DFT results

Formula, Symmetry, System, Theory, Remark, Result, experiment
Ge5Si3, R3m, +3% biaxial strain in the (0001) plane, GFN1-xTB (tight binding), -, E_strain 18.30 meV atom⁻¹; average in-plane stress (tensile positive) 3.904 GPa, -
rhombohedral aluminum carbide, -, (0001)-plane biaxial strain: -1.5%, LDA, -, mh* (harmonic average over directions) 0.826 m₀; E_strain 7.365 meV atom⁻¹; average in-plane stress (tensile positive) -7.329 GPa, -
Al3GaP4, P-43m, -1.6% biaxial strain in the (111) plane, GGA-PBE, -, electron effective mass m* 0.42 m₀, -
Co₂NdGe, Pnma, -, GGA-PBE, -, formation enthalpy -0.30 eV atom⁻¹, -
TiSiC₂, P3m1, -, GGA-PBE, -, length of lattice vector a 3.212 Å; unit-cell edge length c 10.60 Å; ρ 3.506 g cm⁻³; mean nearest-neighbour (NN) spacing 1.942 Å; min. Ti–1NN distance 1.993 Å; distance from titanium to the furthest atom in its first coordination sphere 2.097 Å, -
SnSSe, P3m1, on the lattice of GeSSe, PBE+D3(BJ), -, computed band gap 0.18 eV, "SnSSe (alloy, P-3m1): band gap = 1.59 eV (nanostructure, diffuse reflectance)"
WGeSi, I4mm, (001)-plane biaxial strain: +1.5%, GGA-PBEsol, -, length of lattice vector a 3.306 Å; unit-cell edge length c 7.964 Å; ρ 10.86 g cm⁻³; mean nearest-neighbour (NN) spacing 2.622 Å; min. Ge–1NN distance 2.610 Å; distance from germanium to the furthest atom in its first coordination sphere 2.711 Å, -
PtLi, Pm3̄m, -, AM05, -, DOS within ~0.2 eV of EF 0.335 states/eV per atom; average Fermi velocity 10.56 10⁵ m/s; modulus of rigidity (Hill average) 55.83 GPa; polycrystalline Young's modulus (Hill) 145.5 GPa; C11 169.7 GPa; C12 100.1 GPa, -
Co₇Mn, P4/mmm, -, MEAM (force field), without LO-TO splitting, highest optical phonon frequency at Γ 245 cm^-1, -
HfZrO₄ (HZO), P4̄m2, -, LDA, doubtful: it includes the strain energy of another functional's geometry, formation enthalpy -3.93 eV atom⁻¹, -
AlYPAs, R3m, -, r²SCAN, doubtful, mh* (harmonic average over directions) 1.342 m₀, -
Ni₄Pd₃, R3̄m, spin-restricted, GGA-PBE, -, E − E(FM start) 64.56 meV per Ni atom, -
FeCo, P6̄m2, "+4.5% shear, axes [0001] and [112̄0]", GGA-PBE, not the ground state, magnetic moment 2.05 μ_B/atom, "unstrained FeCo (CsCl type (B2), Pm-3m): saturation moment per atom = 2.35 μB (atomically ordered)"
SnCoCuAu, P3m1, -, PET-OMat-S (machine-learned potential), -, mean atomic volume 17.5 Å³ per atom, -
α-cristobalite silica, P4₁2₁2, "ε_[001] = -0.5%, uniaxial", GLLB-SC, -, computed min. direct gap 9.743 eV, "unstrained SiO2 (P42/mnm): optical gap = 8.75 eV (single crystal, 290 K, optical absorption threshold)"
PtRu₂, C2/m, "+2.25% shear, axes [001] and [010]", r²SCAN, -, DOS within ~0.2 eV of EF 0.916 states/eV per atom; E_strain 3.016 meV atom⁻¹; τ_shear 3.050 GPa, -
Rb3MoI6, Fm-3m, at 15 GPa, r²SCAN+rVV10, -, largest local magnetic moment (spin contribution) 2.351 μB, -
VMo2NiSi2, Pmma, -, SevenNet-0 (machine-learned potential), -, bulk modulus K 202 GPa, -
MnFePtCo, Pmmm, +1% biaxial strain in the (100) plane, GGA-PBEsol, -, mean atomic volume 12.1 Å³ per atom, -
AsGa₂AlN₄, P4̄2m, -, SevenNet-l3i5 (machine-learned potential), -, mean atomic volume 12.2 Å³ per atom, -
Ge₄SSe₃, Cc, -, GLLB-SC, -, computed band gap 1.37 eV, "GeS0.25Se0.75 (alloy, Pnma): band gap = 1.27 eV (nanostructure, diffuse reflectance)"
NbZrSrKO₆, P4/nmm, -, PET-MAD-S 1.6 (machine-learned potential), -, mean atomic volume 13.6 Å³ per atom, -
Pt (platinum), -, -, GFN1-xTB (tight binding), -, mean atomic volume 17.3 Å³ per atom, volume = 15.08 Å³/atom (diffraction)
TiZrMgBaO₆, F4̄3m, -, HSE, -, computed band gap 2.84 eV, -
Sn₆CuAu₅, P3̄m1, -, PET-OMat-S (machine-learned potential), -, C44 23.62 GPa; Poisson's ratio (Voigt–Reuss–Hill average) 0.359; polycrystalline longitudinal elastic wave velocity vl 3.073 km/s; polycrystalline transverse sound velocity 1.443 km/s; ΘD (elastic) 169.8 K, -
AlTaO₄ (aluminum tantalate), Cmmm, -, HSE, -, computed band gap 3.41 eV, -
kesterite-type CZTS, -, -, HSE, -, computed band gap 1.14 eV, -
SnSi₃, P4̄m2, -, HSE, -, computed min. direct gap 1.084 eV, -
VBiBa₂O₆, P4/mmm, -, LDA, -, DOS within ~0.2 eV of EF 0.232 states/eV per atom; largest local magnetic moment (spin contribution) 0.000 μB, -
SnZrBa₆O₂, P4/mmm, "ε_[001] = +3%, uniaxial", GGA-PBEsol, -, DOS within ~0.2 eV of EF 1.188 states/eV per atom, -
Ta2O5, Cmmm, +2% biaxial strain in the (100) plane, GGA-PBEsol, -, E_strain 16.17 meV atom⁻¹; average in-plane stress (tensile positive) 9.313 GPa, -
B₄N₂AsP, P1, "ε_[001] = -1%, uniaxial", GFN1-xTB (tight binding), -, DOS within ~0.2 eV of EF 0.205 states/eV per atom; E_strain 0.489 meV atom⁻¹; uniaxial stress (tension positive) -1.680 GPa, -